Calculated properties

Calculations on trigonal Zr$_2$InS$_3$ (space group #164) (at 1.5 gigapascals) with DFT-PBE yield an a of 3.655 Å, a cell length c of 11.07 Å, a mass per unit volume of 5.101 g/cm³, an average distance from each atom to its closest neighbor of 2.699 Å, a shortest center-to-vertex distance in the In coordination polyhedron of 3.320 Å and a maximum first-shell bond length around indium of 3.655 Å.
With DFT-PBE, we obtain for cubic ZnTiIr$_2$ (space group #225) an a of 6.127 Å, a mass per unit volume of 14.37 g/cm³, an average distance from each atom to its closest neighbor of 2.653 Å, a shortest center-to-vertex distance in the Ti coordination polyhedron of 2.653 Å and a maximum first-shell bond length around titanium of 2.653 Å.
Calculations on orthorhombic Mg$_3$AsBi (space group #67) with DFT-PBE yield an a of 8.421 Å, a lattice constant b of 9.897 Å, a cell length c of 6.556 Å, a mass per unit volume of 4.338 g/cm³, an average distance from each atom to its closest neighbor of 2.734 Å and a shortest center-to-vertex distance in the Bi coordination polyhedron of 2.960 Å.
With DFT-r2SCAN, we obtain for hcp Re (at 15 gigapascals) an a of 2.724 Å, a cell length c of 4.417 Å, a mass per unit volume of 21.78 g/cm³, an average distance from each atom to its closest neighbor of 2.711 Å, a shortest center-to-vertex distance in the Re coordination polyhedron of 2.711 Å and a maximum first-shell bond length around rhenium of 2.724 Å. Measurements on Re (P63/mmc) at ambient pressure find a density of 21.02 g/cm³ (given as specific gravity). Measurements on Re (hcp, P63/mmc) at ambient pressure find a = 2.752, c = 4.448 Å (X-ray diffraction).
Calculations on PtAu (space group R-3m) (+0.8% biaxial strain in the (0001) plane) with DFT-PBEsol yield an a of 2.840 Å, a cell length c of 13.92 Å, a mass per unit volume of 20.09 g/cm³, an average distance from each atom to its closest neighbor of 2.840 Å, a shortest center-to-vertex distance in the Au coordination polyhedron of 2.840 Å and a maximum first-shell bond length around gold of 2.841 Å.
With DFT-PBE, we obtain for Lu2VAl8 (space group P4/mmm) an a of 4.162 Å and a cell length c of 11.64 Å.
Calculations on orthorhombic Cd$_3$Zn$_5$ (space group #25) with DFT-PBEsol yield an a of 2.874 Å, a lattice constant b of 9.038 Å, a cell length c of 5.215 Å, a mass per unit volume of 8.141 g/cm³ and an average distance from each atom to its closest neighbor of 2.760 Å.
Calculations on Hf3ZrO8 (space group P-4m2) with DFT-PBE yield an a of 3.597 Å, a cell length c of 10.48 Å, a mass per unit volume of 9.239 g/cm³ and an average distance from each atom to its closest neighbor of 2.068 Å.
With DFT-PBE, we obtain for tetragonal Sr$_2$TiHfO$_6$ (space group #123) (at 1.5 gigapascals) an a of 4.043 Å, a cell length c of 8.019 Å, a mass per unit volume of 6.304 g/cm³, an average distance from each atom to its closest neighbor of 2.143 Å, a shortest center-to-vertex distance in the Sr coordination polyhedron of 2.778 Å and a maximum first-shell bond length around strontium of 2.918 Å.
With DFT-PBEsol, we obtain for orthorhombic InAlPAs (space group #31) an a of 4.063 Å, a lattice constant b of 7.083 Å, a cell length c of 6.648 Å, a mass per unit volume of 4.300 g/cm³ and an average distance from each atom to its closest neighbor of 2.452 Å.
Calculations on cubic GeSiO$_4$ (space group #216) with DFT-PBE yield an a of 7.724 Å, a mass per unit volume of 2.374 g/cm³ and an average distance from each atom to its closest neighbor of 1.635 Å.
With PBE+U, we obtain for monoclinic K$_2$CrF$_5$ (space group #12) an a of 13.30 Å, a lattice constant b of 5.773 Å, a cell length c of 7.471 Å and an interaxial angle β in the conventional cell of 117.6 deg.
Calculations on trigonal ScGaN$_2$ (space group #156) ((11$\bar{2}$0) biaxial strain, ε = +1%) with DFT-PBE yield an a of 3.410 Å, a cell length c of 5.366 Å, a mass per unit volume of 4.427 g/cm³, an average distance from each atom to its closest neighbor of 2.013 Å, a shortest center-to-vertex distance in the N coordination polyhedron of 1.975 Å and a maximum first-shell bond length around nitrogen of 2.163 Å.
With r2SCAN+D3(BJ), we obtain for orthorhombic Nb$_2$WMoSe$_8$ (space group #25) ((010) biaxial strain, ε = +1%) an a of 3.411 Å, a lattice constant b of 12.83 Å, a cell length c of 5.911 Å, a mass per unit volume of 7.045 g/cm³, an average distance from each atom to its closest neighbor of 2.550 Å and a shortest center-to-vertex distance in the Se coordination polyhedron of 2.531 Å.
With PBE+U, we obtain for tetragonal Gd$_5$Pd$_2$Cd (space group #140) an a of 7.975 Å and a cell length c of 13.66 Å.
With DFT-PBEsol, we obtain for SnGe2Se3 (space group Cm) an a of 13.35 Å, a lattice constant b of 4.017 Å, a cell length c of 5.762 Å, a mass per unit volume of 5.921 g/cm³, an average distance from each atom to its closest neighbor of 2.684 Å and an interaxial angle β in the conventional cell of 114.6 deg.
With DFT-PBE, we obtain for rhombohedral Co$_3$PdSi$_4$ (space group #146) (uniaxial [0001] strain of +0.5%) an a of 6.379 Å, a cell length c of 7.997 Å, a mass per unit volume of 6.992 g/cm³, an average distance from each atom to its closest neighbor of 2.349 Å, a shortest center-to-vertex distance in the Co coordination polyhedron of 2.336 Å and a maximum first-shell bond length around cobalt of 2.831 Å.
Calculations on orthorhombic Nb$_4$Zn$_3$Ga$_6$Si$_3$ (space group #25) with DFT-PBEsol yield an a of 3.688 Å, a lattice constant b of 7.396 Å, a cell length c of 8.740 Å, a mass per unit volume of 7.455 g/cm³ and an average distance from each atom to its closest neighbor of 2.607 Å.
With DFT-PBE, we obtain for tetragonal NaLaZr$_2$O$_6$ (space group #123) (at 16 gigapascals) an a of 3.982 Å, a cell length c of 8.186 Å, a mass per unit volume of 5.632 g/cm³, an average distance from each atom to its closest neighbor of 2.164 Å, a shortest center-to-vertex distance in the La coordination polyhedron of 2.668 Å and a maximum first-shell bond length around lanthanum of 2.816 Å.
Calculations on wurtzite InN (space group P63mc) (+3% biaxial strain in the (0001) plane) with DFT-PBEsol yield an a of 3.645 Å, a cell length c of 5.574 Å, a mass per unit volume of 6.671 g/cm³, an average distance from each atom to its closest neighbor of 2.179 Å, a shortest center-to-vertex distance in the N coordination polyhedron of 2.179 Å and a maximum first-shell bond length around nitrogen of 2.190 Å. When unstrained InN (hexagonal, P63mc) is measured, a = 3.54, c = 5.704 Å. When unstrained InN (wurtzite, P63mc) is measured, the density is 6.81 g/cm³ (300 K).
With PBE+U, we obtain for MnPdBO4 (space group Pnma) an a of 7.065 Å, a lattice constant b of 6.247 Å and a cell length c of 8.675 Å.
With DFT-r2SCAN, we obtain for trigonal In$_5$GaPAs$_5$ (space group #156) an a of 4.244 Å, a cell length c of 20.85 Å, a mass per unit volume of 5.356 g/cm³ and an average distance from each atom to its closest neighbor of 2.581 Å.
Calculations on In2Al2PAs3 (space group Pm) with DFT (LDA) yield an a of 5.775 Å, a lattice constant b of 4.081 Å, a cell length c of 8.186 Å, a mass per unit volume of 4.642 g/cm³, an average distance from each atom to its closest neighbor of 2.449 Å and an interaxial angle β in the conventional cell of 90.11 deg.
Calculations on wurtzite BAs ((0001) biaxial strain, ε = -2.4%) with DFT-PBEsol yield an a of 3.281 Å, a cell length c of 5.587 Å, a mass per unit volume of 5.467 g/cm³, an average distance from each atom to its closest neighbor of 2.026 Å, a shortest center-to-vertex distance in the B coordination polyhedron of 2.026 Å and a maximum first-shell bond length around boron of 2.073 Å. In experiments on unstrained BAs (zincblende, F-43m), the density is 5.22 g/cm³ (300 K).
With PBE+U, we obtain for orthorhombic CsGdCdSe$_3$ (space group #63) an a of 4.346 Å, a lattice constant b of 16.36 Å and a cell length c of 11.31 Å. Measurements on it find a = 4.278, b = 15.832, c = 11.155 Å (153 K, diffraction, on the paper's own axes).
Calculations on orthorhombic IrWO$_5$ (space group #38) with DFT-PBEsol yield an a of 3.764 Å, a lattice constant b of 3.918 Å, a cell length c of 12.34 Å, a mass per unit volume of 8.322 g/cm³ and an average distance from each atom to its closest neighbor of 1.891 Å.
With DFT-PBE, we obtain for trigonal KLiSO (space group #156) an a of 4.424 Å, a cell length c of 9.950 Å, a mass per unit volume of 1.853 g/cm³ and an average distance from each atom to its closest neighbor of 2.101 Å.
Calculations on stannite-type Cu$_2$ZnSnS$_4$ with DFT-PBE yield an a of 5.467 Å, a cell length c of 10.96 Å, a mass per unit volume of 4.455 g/cm³, an average distance from each atom to its closest neighbor of 2.343 Å, a shortest center-to-vertex distance in the Cu coordination polyhedron of 2.316 Å and a maximum first-shell bond length around copper of 2.316 Å. Measurements on Cu2ZnSnS4 (I-42m) find a = 5.427, c = 10.848 Å (kesterite, powder, X-ray diffraction) and a density of 4.54 g/cm³ (kesterite, powder, measured density, not X-ray, direct density measurement).
Calculations on orthorhombic SiGe (space group #25) with DFT (LDA) yield an a of 3.906 Å, a lattice constant b of 11.71 Å, a cell length c of 5.495 Å, a mass per unit volume of 3.993 g/cm³, an average distance from each atom to its closest neighbor of 2.369 Å and a shortest center-to-vertex distance in the Ge coordination polyhedron of 2.382 Å.
Calculations on orthorhombic Ni$_3$Ag$_3$Sn$_2$ (space group #25) ((010) biaxial strain, ε = -0.5%) with DFT-PBEsol yield an a of 4.411 Å, a lattice constant b of 5.708 Å, a cell length c of 4.824 Å, a mass per unit volume of 10.08 g/cm³, an average distance from each atom to its closest neighbor of 2.706 Å and a shortest center-to-vertex distance in the Ni coordination polyhedron of 2.660 Å.
Calculations on orthorhombic LuCo$_4$As$_2$ (space group #31) with DFT-PBE yield an a of 3.686 Å, a lattice constant b of 7.198 Å and a cell length c of 7.186 Å.
Calculations on monoclinic Ge$_{11}$Si (space group #8) ((010) biaxial strain, ε = -0.5%) with DFT-PBEsol yield an a of 17.30 Å, a lattice constant b of 4.023 Å, a cell length c of 7.984 Å, a mass per unit volume of 5.079 g/cm³, an average distance from each atom to its closest neighbor of 2.434 Å and a shortest center-to-vertex distance in the Si coordination polyhedron of 2.405 Å.